[r²SCAN+rVV10] triclinic Rb2SiTe3 (No. 2): V/N = 40.0 Å3/atom
[DFT (r2SCAN)] hexagonal intermetallic ThPdAl (No. 189): V/N = 21.4 Å3/atom
[DFT (r2SCAN)] La2Mg3P4 (P63/mmc): V/N = 24.6 Å3/atom
[DFT (r2SCAN)] cubic neodymium zirconium oxide (Nd2Zr2O7) (No. 227): V/N = 14.0 Å3/atom; vs experimental value: volume 13.86 Å³/atom (diffraction)
[DFT (r2SCAN)] rhombohedral PbGa2Sb2O7 (No. 155): V/N = 17.1 Å3/atom
[DFT (r2SCAN)] rhombohedral strontium thorium nitride (SrThN2) (No. 166): V/N = 18.3 Å3/atom
[r²SCAN+rVV10] trigonal lithium scandium selenide (LiScSe2) (No. 156): V/N = 22.2 Å3/atom
[DFT (r2SCAN)] rhombohedral hafnium hydride (Hf5H3) (No. 166): V/N = 14.8 Å3/atom
[optB86b-vdW] trigonal bismuth tin bromide (BiSnBr) (No. 156): V/N = 38.7 Å3/atom
[hybrid DFT (HSE06)] orthorhombic magnesium chloride (MgCl2) (No. 62): V/N = 22.8 Å3/atom; vs experimental value: MgCl2 (P-3m1): volume 22.68 Å³/atom (diffraction)
[r²SCAN+rVV10] hexagonal cesium gallium selenide (Cs2Ga18Se19) (No. 174): V/N = 31.3 Å3/atom
[DFT (r2SCAN)] Zn2NBr (Ima2): V/N = 18.1 Å3/atom
[optB86b-vdW] tetragonal tantalum niobium selenide (TaNbSe) (No. 129): V/N = 18.7 Å3/atom
[DFT (r2SCAN)] orthorhombic thallium vanadium oxide (Tl3VO4) (No. 44): V/N = 19.7 Å3/atom
[r²SCAN+rVV10] monoclinic Ag3TeI (No. 9): V/N = 26.4 Å3/atom
[DFT-PBE] Th2AsN2 (I4/mmm): V/N = 21.3 Å3/atom
[r²SCAN+rVV10] trigonal aluminum tungsten oxide (Al2WO6) (No. 149): V/N = 9.5 Å3/atom
[DFT (r2SCAN)] hexagonal calcium beryllium oxide (CaBe3O4) (No. 190): V/N = 9.7 Å3/atom
[DFT (r2SCAN)] Hf2O (P-3m1): V/N = 15.2 Å3/atom
[DFT (r2SCAN)] orthorhombic cesium gold selenide (CsAuSe) (No. 63): V/N = 36.8 Å3/atom; vs experimental value: volume 35.34 Å³/atom (diffraction)
[DFT (r2SCAN)] monoclinic niobium cobalt boride (Nb5Co3B10) (No. 12): V/N = 9.4 Å3/atom
[DFT (r2SCAN)] trigonal technetium hydride (Tc2H) (No. 162): V/N = 10.1 Å3/atom
[hybrid DFT (HSE06)] tetragonal SnGeO4 (No. 82): V/N = 19.5 Å3/atom
[r²SCAN+rVV10] hexagonal palladium mercury telluride (Pd2HgTe) (No. 187): V/N = 20.4 Å3/atom